Computed values

PBEsol predicts that WC-type NNb in P-6m2, no. 187 has a C33 of 816.2 GPa, a C44 of 232.9 GPa, a ν (Hill average) of 0.226, a polycrystalline longitudinal elastic wave velocity v_l of 8.821 km s⁻¹, a polycrystalline transverse sound velocity of 5.248 km s⁻¹ and a Debye characteristic temperature from elastic data of 785.1 K. As measured, NNb (hexagonal epsilon-NNb, P63/mmc) has a Poisson's ratio of 0.272 (ceramic, 300 K, ultrasonic interferometry), a longitudinal speed of sound of 8.77 km/s (ceramic, 300 K, ultrasonic interferometry), a transverse speed of sound of 4.91 km/s (ceramic, 300 K, ultrasonic interferometry) and a Debye temperature of 738 K (ceramic, 300 K, from elastic constants, ultrasonic interferometry).
r2SCAN predicts that CoK4O7Si2 in P-1, no. 2 has a maximum spin magnetic moment on a single atom of 2.620 μB.
PET-MAD-S 1.6 (machine-learned potential) predicts that ordered TlMg0.5Zn0.5H3 in Fm-3m, no. 225 (+2.4% biaxial strain in the (110) plane) has a volume per atom of 13 Å3/atom.
PBEsol gives a sheet of ZrSn2S6 (+1% biaxial strain in its plane) an ionisation energy of 6.7 eV.
LDA gives Al5InSb6 in P31m, no. 157 (-1% biaxial strain in the (0001) plane) (remark: without LO-TO splitting) a top zone-centre optical mode of 324 cm⁻¹.
HSEsol predicts that a 2D form of BiSbSeTe2 (remark: doubtful) has a conduction band minimum below the vacuum level of 4.6 eV.
r2SCAN+D3(BJ) predicts that PtS4Ta in P2/m, no. 10 (at 2 GPa) has a theoretical bandgap energy of 0.0 eV.
r2SCAN gives Au3PdSn in P3m1, no. 156 (-2.25% biaxial strain in the (0001) plane) an a of 4.382 Å, a c-axis lattice parameter of 5.831 Å, a crystal density of 13.98 g/cm³, a mean NN distance of 2.721 Å, a shortest Sn nearest-neighbour distance of 2.745 Å and a maximum first-shell bond length around tin of 3.280 Å.
PBEsol predicts that BiF6Na in Fm-3m, no. 225 (on the lattice of NaSbF6) has a lowest q = 0 optical phonon frequency ν_opt (minus sign if imaginary) of -63.38 cm⁻¹, an average high-frequency dielectric constant of 1.959, a long-wavelength refractive index n_∞ averaged over polarisation directions of 1.400 and an optical anisotropy Δn (n_e − n_o) of 0.000.
r2SCAN gives ordered Hf0.5Ti0.5Te2 in P-3m1, no. 164 a theoretical bandgap energy of 0.0 eV.
PET-OMat-S+D3(BJ) (machine-learned potential) predicts that AgCsP2S6 in Imm2, no. 44 (remark: doubtful: it relaxed to a cell whose proportions differ from the given one's by over 8%) has a lowest q = 0 optical phonon frequency ν_opt (minus sign if imaginary) of -42.62 cm⁻¹.
PBE gives IrMn3O in P-4m2, no. 115 a crystal density of 10.10 g/cm³, a mean NN distance of 2.109 Å, an a of 3.877 Å, a c-axis lattice parameter of 8.160 Å and an average nearest-neighbor distance at the 6-coordinate O site of 1.980 Å.
SCAN predicts that Li3Sb in Fm-3m, no. 225 has a volume per atom of 17 Å3/atom. As measured, it has a volume of 17.75 Å³/atom (diffraction).
PBE0@PBE predicts that In8HfSiO16 in P-1 (at 6 GPa) has a theoretical bandgap energy of 3.8 eV.
PBE gives fcc Ni (no spin) (remark: doubtful) an average DOS within approximately ±0.4 eV of the Fermi level of 2.104 states/eV per atom.
MACE-MPA-0+D3(BJ) (machine-learned potential) gives BiNaO3 in R3c, no. 161 (remark: without LO-TO splitting) a top zone-centre optical mode of 671 cm⁻¹.
PBEsol predicts that C4HfNbSi2 in P3m1, no. 156 (+0.75% uniaxial strain along [0001]) has an a of 3.260 Å, a c-axis lattice parameter of 21.94 Å, a crystal density of 6.176 g/cm³, a mean NN distance of 1.957 Å, a shortest Hf nearest-neighbour distance of 2.073 Å and a maximum first-shell bond length around hafnium of 2.284 Å.
r2SCAN gives C2SiZr in P63mc, no. 186 a lowest q = 0 optical phonon frequency ν_opt (minus sign if imaginary) of 49.44 cm⁻¹.
GFN1-xTB (tight binding) gives CGe7 in P3m1, no. 156 (+0.8% biaxial strain in the (0001) plane) a theoretical bandgap energy of 0.0 eV.
MACE-MPA-0 (machine-learned potential) predicts that AlB2-type MgB2 in P6/mmm has a lowest q = 0 optical phonon frequency ν_opt (minus sign if imaginary) of 327.8 cm⁻¹.
PBE0@PBE gives LiBr in P63mc (on the lattice of LiCl) a theoretical smallest valence-to-conduction band gap at the same k-point of 7.431 eV. As measured, unstrained LiBr (NaCl structure, Fm-3m) has a band gap of 7.6 eV.
PET-OMAD-S (machine-learned potential) gives C5Ta4V in R-3m, no. 166 a volume per atom of 11 Å3/atom.
PBE predicts that tetragonal CaTiO3 in I4/mcm (+1.5% uniaxial strain along [100]) has a strain energy E_s of 1.753 meV/atom and a uniaxial normal stress (compression negative) of 3.328 GPa.
PBE predicts that Sr2HfNbO6 in P4/mmm has an a of 4.097 Å, a c-axis lattice parameter of 8.221 Å, a crystal density of 6.532 g/cm³ and a mean NN distance of 2.213 Å.
r2SCAN0 predicts that cubic BiLi3 has a theoretical smallest valence-to-conduction band gap at the same k-point of 2.675 eV.
HSE06@PBE predicts that GeO12Si4Sn in C2, no. 5 (-2.4% biaxial strain in the (001) plane, other dimensions held) has a theoretical smallest valence-to-conduction band gap at the same k-point of 5.757 eV.
r2SCAN predicts that LiMgPdSn in F-43m, no. 216 has a lowest q = 0 optical phonon frequency ν_opt (minus sign if imaginary) of 125.7 cm⁻¹.
PBE+U predicts that Mg3Ni2O6Sr in Cm, no. 8 has a volume per atom of 11 Å3/atom.
PBEsol gives CoNi2Sn6 in I4/mmm (-1.6% biaxial strain in the (001) plane) an a of 4.290 Å, a c-axis lattice parameter of 18.76 Å, a crystal density of 8.550 g/cm³, a mean NN distance of 2.644 Å, a shortest Sn nearest-neighbour distance of 2.639 Å and a maximum first-shell bond length around tin of 3.152 Å.
r2SCAN+rVV10 predicts that B4GaN5 in R3m, no. 160 (-1% biaxial strain in the (10-10) plane) has a theoretical smallest valence-to-conduction band gap at the same k-point of 3.524 eV.
r2SCAN gives Co6MoTi in P4/mmm, no. 123 an average DOS within approximately ±0.2 eV of the Fermi level of 0.692 states/eV per atom.
PBE+D3(BJ) predicts that ordered In0.5Ga0.5Se0.5Te0.5 in P-6m2, no. 187 (remark: doubtful: the gap is so narrow that the bands may be inverted) has a hole eff. mass (directional harmonic avg.) of 0.090 m₀.